In the lab, FeTiO3 (R-3) shows a formation enthalpy of -1233.3 kJ/mol (ilmenite, 298 K).
Q: What does hybrid DFT (HSE06) give for ilmenite FeTiO3 (space group R-3)?
A: The E_f is -2.57 eV/atom.

Q: What does r2SCAN+rVV10 give for MnW17Se36 (space group Amm2)?
A: The E_f is -0.59 eV/atom.

Task: estimate the DFT (PBEsol) result for monoclinic Bi11CrF36 (space group C2).
Answer: E_f -2.40 eV/atom

Task: estimate the r2SCAN+rVV10 result for tetragonal Cu2MgGeTe4 (space group I-42m).
Answer: E_f -0.31 eV/atom

Experimentally, YMg2 (P63/mmc) has a formation enthalpy of -42.61 kJ/mol (calorimetry).
Task: estimate the DFT (r2SCAN) result for C14 YMg2 (space group P63/mmc).
Answer: E_f -0.11 eV/atom

Q: What does DFT (r2SCAN) give for tetragonal Sr2AlO3Br (space group P4/nmm)?
A: The E_f is -3.04 eV/atom.

Task: estimate the DFT (r2SCAN) result for hexagonal V5Ge3C (space group P63/mcm).
Answer: E_f -0.47 eV/atom

Q: What does r2SCAN+rVV10 give for Na4Sn3S8 (space group C2/c)?
A: The E_f is -0.91 eV/atom.